Calculated properties

Measurements on unstrained Ni3Sn (P63/mmc) find a band gap of 0 eV (a metal, no gap). We ran r²SCAN on D019 Ni3Sn (+2.4% uniaxial strain along [1-100], other dimensions held) and found that its calculated band gap is 0.00 eV.
We ran SOGGA on MgZnCdSe3 (No. 1) and found that its calculated band gap is 1.37 eV.
When V3W5 (No. 229) (+0.75% biaxial strain in the (110) plane) is calculated with HSE, the calculated band gap is 0.00 eV.
We ran HSE on Sn3Te5Se (R3) and found that its calculated band gap is 0.00 eV.
We ran r²SCAN on RuRh2Pt (No. 119) (+1% uniaxial strain along [001]) and found that its calculated band gap is 0.00 eV.
We ran r²SCAN on rocksaline MgMoN2 (+3% biaxial strain in the (10-10) plane) and found that its calculated band gap is 0.93 eV.
When InAl3Ga3P4Sb3 (No. 8) (+1.5% biaxial strain in the (001) plane) is calculated with GGA-PBEsol, the calculated band gap is 0.25 eV.
When Hf2WPd (No. 123) (+1.5% uniaxial strain along [110]) is calculated with rev-vdW-DF2, the calculated band gap is 0.00 eV.
When InGa2Zn (No. 166) is calculated with HSE, the calculated band gap is 0.00 eV.
We ran GGA-PBEsol on In4SnS3 (No. 139) and found that its calculated band gap is 0.00 eV.
We ran HSE on LaTi2NiPd (No. 107) and found that its calculated band gap is 0.00 eV.
When Mg2RuH6 (No. 225) is calculated with HSE, the calculated band gap is 4.56 eV.
We ran HSE on Cs2ZnF5 (P4/mmm) and found that its calculated band gap is 0.00 eV.
We ran PBEsol+D3(BJ) on MgCd3Zn3Se7 (No. 160) and found that its calculated band gap is 0.89 eV.
When BeZn3Se4 (No. 115) is calculated with HSE, the calculated band gap is 2.89 eV.
When BaScSe2F (P4/mmm) is calculated with GGA-PBEsol, the calculated band gap is 0.87 eV.